Simulation summary

InSe₄Ta₂ [P6₃/mmc] | r2SCAN+rVV10 | D_calc 8.54 g cm⁻³ | E_hull (compound itself excluded from the hull) 5 meV per atom | crystal binding energy relative to isolated atoms 5.13 eV/atom | electronic DOS g(EF) 0.38 per eV per atom
layered lithium chromium oxide [R-3m] | r2SCAN+rVV10 | total magnetic moment per atom 0.00 μ_B/atom
NTi₂Zn [P6₃/mmc] | r2SCAN | atomic volume 13.0 Å^3/atom
Bi₈Ge₅O₂₄Pb [I-4] | r2SCAN | bulk elastic modulus 50 GPa
cuprite dicopper oxide | HSEsol | calculated smallest direct gap 2.05 eV | D_calc 6.30 g cm⁻³ | E_hull (compound itself excluded from the hull) -6 meV per atom; vs expt.: band gap 2.17 eV (0 K), density 6.14 g/cm³ (cuprite, from specific gravity)
HgGa2Se2 [R-3m] | HSE06 | calculated smallest direct gap 1.72 eV | bandgap calculated with spin–orbit coupling (SOC) 1.68 eV
Ba₂GeP₂ [P2₁/c] | r2SCAN | shear modulus μ 24 GPa | Young's modulus E 61 GPa
YBi3Ta12O36 [Cm] | HSE06 with spin-orbit coupling | overall single-axis fraction of the CBM spin texture (HSE06) 92 % | valley splitting at the valence band maximum (HSE06) 0.000 meV | HSE06 lowest direct band gap minus fundamental band gap, both including spin–orbit coupling 0.01 eV
Pa₅Sc₃ [P4/mmm] | r2SCAN | shear modulus μ 31 GPa | Young's modulus E 82 GPa
half-Heusler LiInSn [F-43m] | r2SCAN | D_calc 5.28 g cm⁻³ | E_hull (compound itself excluded from the hull) 36 meV per atom | crystal binding energy relative to isolated atoms 2.68 eV/atom | electronic DOS g(EF) 0.04 per eV per atom
AgInMgSe₃(130) [C222₁] | r2SCAN+rVV10 | E_vac − E_VBM 5.87 eV
InScSe₂ [R-3m] | HSE06 | calculated smallest direct gap 1.46 eV | bandgap calculated with spin–orbit coupling (SOC) 0.46 eV
Ca₂GaO₆Sb(11-20) [R-3] | r2SCAN | E_vac − E_VBM 6.38 eV
As₂Fe₂H₂O₁₀Pb [Cc] | r2SCAN+U | total magnetic moment per atom 0.00 μ_B/atom
MgNi₄O₈ [R-3m] | r2SCAN+U | interstitial lithium storage capacity 68 mAh/g
α-barium pentafluoroaluminate | r2SCAN | shallow-donor binding energy in the hydrogenic effective-mass approximation 201.8 meV | aB* of a hydrogen-like donor 5.1 Å | static dielectric constant for point-charge screening 8.3
Ba₃Mg₂O₁₄Si₄Sr [Cm] | HSE06 | calculated smallest direct gap 6.42 eV
V2GeN [P63/mmc], neutral N vacancy | r2SCAN | total magnetic moment difference (cell with one vacancy minus perfect cell) 0.00 Bohr magnetons
wurtzite-derived N₃PZn₂ | HSE06 | total magnetic moment per atom 0.00 μ_B/atom
Au₂S₂Sr [I4₁/amd] | r2SCAN | E_f -1.05 eV/atom
zinc-blende BeS [F-43m] | HSE06 | B (HSE06) 98 GPa | elastic shear modulus μ at the HSE06 level 71 GPa | elastic modulus E at the HSE06 level 171 GPa; vs expt.: bulk modulus 105 GPa
krautite (MnHAsO₄·H₂O) | r2SCAN+U+rVV10 | E_f -1.45 eV/atom
W₃₁Zn(211) [Fm-3m] | r2SCAN | surface formation energy 3.67 J/m2
CaNb2O6 [Pm-3] | G₀W₀@r2SCAN | calculated G0W0 band gap 3.41 eV
SiAsS [P-1] | HSE06 | calculated smallest direct gap 2.49 eV | bandgap calculated with spin–orbit coupling (SOC) 2.04 eV
C₂TiZr [R-3m], isolated F impurity | PBEsol | enthalpy of solution of F substituting for C -4.60 eV | heat of solution of fluorine on the carbon sublattice at the solubility limit -0.18 eV | change in supercell volume on replacing one carbon atom with fluorine 3.1 Å³
Sr4GaSb [Pnma] | r2SCAN+rVV10 | shear modulus μ 17 GPa | Young's modulus E 43 GPa
BaGa₂Mg₂N₄ [Cm] | r2SCAN | bulk elastic modulus 129 GPa
FeGaMnO₄ [Imma] | r2SCAN+U | shear modulus μ 66 GPa | Young's modulus E 177 GPa
Pt11HfS24 [R-3] | rev-vdW-DF2 | D_calc 7.50 g cm⁻³ | E_hull (compound itself excluded from the hull) 24 meV per atom
Ga2AsS [P4/mmm], (103) surface | r2SCAN | work function φ 4.64 eV
Cu₅S₄(101) [I-42m] | r2SCAN | surface formation energy 0.59 J/m2